Computed values

| formula | space group | case | expt. | theory | remark | result |
|---|---|---|---|---|---|---|
| Cs₃CuF₅ | P4/mbm, tetragonal | +1.5% axial strain in the [110] direction | - | DFT (r2SCAN) | - | maximum spin magnetic moment on a single atom 0.707 μ_B; strain-induced change in total energy 0.273 meV atom⁻¹; σ_uniaxial (tensile > 0) 0.461 GPa |
| fcc Ca | Fm3̄m, cubic | - | band gap = 0 eV (fcc, a metal, no gap) | vdW-DF-cx | - | theoretical energy gap 0.00 eV |
| α-SnSe | Pnma, orthorhombic | - | smallest direct gap = 1.07 eV (orthorhombic (GeS-type, Pnma), single crystal, 20 K, photoreflectance) | hybrid DFT (HSE06) | - | theoretical E_g (direct) 1.148 eV |
| Li₂CuSb | F4̄3m, cubic | - | - | DFT (r2SCAN) | - | lowest Γ-point phonon frequency excluding acoustic modes (imaginary reported as negative) 127.3 1/cm |
| MgSn₅O₆ | P4mm, tetragonal | - | - | vdW-DF-C09 | - | enthalpy of formation -1.67 eV per atom |
| La₂LuAlO₆ | C2/m, monoclinic | -3.6% axial strain in the [010] direction | - | LAK | - | strain-induced change in total energy 12.75 meV atom⁻¹; σ_uniaxial (tensile > 0) -8.520 GPa |
| SnGeSeTe | P4mm, tetragonal | +1.5% axial strain in the [100] direction | - | DFT (PBE) | doubtful: the gap is so narrow that the bands may be crossed or inverted | theoretical energy gap 0.13 eV |
| InGaAl₄As₆ | C222, orthorhombic | ε_biax = +2.4% in the (001) plane | - | r2SCAN+D4 | - | theoretical energy gap 1.49 eV |